DFT results

Task: estimate the r2SCAN+rVV10 result for Mn2CoAl [F-43m] (remark: doubtful: the run may have ended in a false, metastable or unconverged electronic or spin state).
Answer: largest on-site spin moment 3.656 Bohr magnetons

Task: estimate the HSE12 result for trigonal V2CrS6 [#162].
Answer: largest on-site spin moment 2.895 Bohr magnetons

Task: estimate the HSE06 result for triclinic ScNiF6 [#2] (keeping the ScPtF6 lattice).
Answer: largest on-site spin moment 2.385 Bohr magnetons

Q: What does SCAN+rVV10 give for CaMnSe2O8 [C2/m] (on the lattice of CaMnS2O8)?
A: The largest on-site spin moment is 4.501 Bohr magnetons.

Q: What does r²SCAN give for orthorhombic GeCu2O4 [#70] (+2% (110) biaxial strain)?
A: The largest on-site spin moment is 0.683 Bohr magnetons, the energy relative to the unstrained structure is 4.388 meV/atom and the mean in-plane stress σ_∥ (positive = tensile) is 3.190 GPa.
Measurements on GeCu2O4 (I41/amd) find an ordered moment of 0.89 μB (for Cu, roughly, at 2 K, by neutron diffraction, on a powder).

Q: What does r²SCAN give for trigonal Cs2BaMnBr6 [#164] (keeping the Cs2SrMnBr6 lattice)?
A: The largest on-site spin moment is 4.613 Bohr magnetons.

Task: estimate the PBEsol+SOC result for CeZrPd2Sb2 [C2/m] (+3% uniaxial strain along [11-20]).
Answer: largest on-site spin moment 0.609 Bohr magnetons and maximum on-site orbital magnetic moment (absolute value) 0.574 Bohr magnetons

Q: What does AM05 give for tetragonal Cs2MoOBr5 [#107] (-3% (001) biaxial strain)?
A: The largest on-site spin moment is 0.816 Bohr magnetons, the energy relative to the unstrained structure is 3.085 meV/atom and the mean in-plane stress σ_∥ (positive = tensile) is -0.521 GPa.

Q: What does r²SCAN give for rhombohedral RbCeS2 [#166]?
A: The largest on-site spin moment is 0.998 Bohr magnetons.

Q: What does r2SCAN+D3(BJ) give for orthorhombic CuGeO3 [#51] (uniaxial [010] strain of -1%) (remark: not the ground state)?
A: The largest on-site spin moment is 0.713 Bohr magnetons, the energy relative to the unstrained structure is 1.189 meV/atom and the σ_uniaxial (tensile > 0) is -3.241 GPa.

Task: estimate the r²SCAN result for CrTiSi3C5 [P3m1] (-0.5% biaxial strain in the (0001) plane).
Answer: largest on-site spin moment 1.925 Bohr magnetons, energy relative to the unstrained structure 0.823 meV/atom and mean in-plane stress σ_∥ (positive = tensile) -2.383 GPa

Q: What does HSE06 give for rhombohedral MgCr2SnO6 [#146] (keeping the MnCr2SnO6 lattice)?
A: The largest on-site spin moment is 2.655 Bohr magnetons.

Q: What does HSE06 give for monoclinic VH4O2Br2 [#12] (remark: not the ground state)?
A: The largest on-site spin moment is 2.219 Bohr magnetons.

Task: estimate the TASK result for monoclinic CaFeOTe [#11] (keeping the CaFeOSe lattice).
Answer: largest on-site spin moment 3.523 Bohr magnetons

Task: estimate the optB88-vdW result for hexagonal MoVTe4 [#187] (uniaxial [1-100] strain of -1.5%).
Answer: largest on-site spin moment 0.952 Bohr magnetons

Q: What does DD-RSH-CAM give for trigonal CrCdInF6 [#149]?
A: The largest on-site spin moment is 2.928 Bohr magnetons.

Q: What does TASK give for tetragonal Cu2FeI4 [#121]?
A: The largest on-site spin moment is 3.487 Bohr magnetons.

Task: estimate the HISS result for rhombohedral CoRh3O8 [#166].
Answer: largest on-site spin moment 0.786 Bohr magnetons

Q: What does GGA-PBEsol give for orthorhombic MnAlF5 [#71] (+1.6% (100) biaxial strain)?
A: The largest on-site spin moment is 4.313 Bohr magnetons, the energy relative to the unstrained structure is 4.341 meV/atom and the mean in-plane stress σ_∥ (positive = tensile) is 3.452 GPa.
Experiment gives unstrained MnAlF5 (phase not stated) an ordered moment of 4.05 μB (for Mn, 1.2 K).

Task: estimate the r2SCAN+rVV10 result for cubic In2MnZnF6 [#225] (-1% (110) biaxial strain).
Answer: largest on-site spin moment 4.398 Bohr magnetons, energy relative to the unstrained structure 0.919 meV/atom and mean in-plane stress σ_∥ (positive = tensile) -1.040 GPa

Task: estimate the TASK result for HgMn3S2Te2 [Cm].
Answer: largest on-site spin moment 4.421 Bohr magnetons

Task: estimate the r²SCAN result for double perovskite La2FeCoO6 [#148].
Answer: largest on-site spin moment 3.880 Bohr magnetons

Q: What does mBEEF give for rhombohedral CaCoF6 [#166] (keeping the BaCoF6 lattice)?
A: The largest on-site spin moment is 3.394 Bohr magnetons.

Q: What does SOGGA give for monoclinic MnHgCl2 [#12]?
A: The largest on-site spin moment is 4.363 Bohr magnetons.

Task: estimate the DD-RSH-CAM result for MnTe [Cmc21] (-1.2% biaxial strain in the (100) plane).
Answer: largest on-site spin moment 4.624 Bohr magnetons
When unstrained MnTe (NiAs type, P63/mmc) is measured, the ordered moment is 5 μB (for Mn).

Q: What does LAK give for rhombohedral CdMn2ZrO6 [#146]?
A: The largest on-site spin moment is 4.420 Bohr magnetons.

Q: What does r2SCAN+D3(BJ) give for HfVBr6 [P-31m]?
A: The largest on-site spin moment is 2.547 Bohr magnetons.

Q: What does WC give for CoCu2In2 [P3m1] (remark: doubtful)?
A: The largest on-site spin moment is 0.425 Bohr magnetons.

Task: estimate the HSE06 result for orthorhombic MnS [#36] (keeping the MnSe lattice).
Answer: largest on-site spin moment 4.590 Bohr magnetons
In the lab, unstrained MnS (α, Fm-3m) shows an ordered moment of 5 μB (for Mn, low temperature, neutron diffraction).

Task: estimate the HSE06+D3(BJ) result for monoclinic VSeBr [#11].
Answer: largest on-site spin moment 2.014 Bohr magnetons

Q: What does PBEsol+U+SOC give for Ba2FeTaO6 [Fm-3m] (remark: not the ground state)?
A: The largest on-site spin moment is 4.366 Bohr magnetons and the maximum on-site orbital magnetic moment (absolute value) is 0.017 Bohr magnetons.

Task: estimate the r²SCAN result for rhombohedral SrReF6 [#148].
Answer: largest on-site spin moment 1.782 Bohr magnetons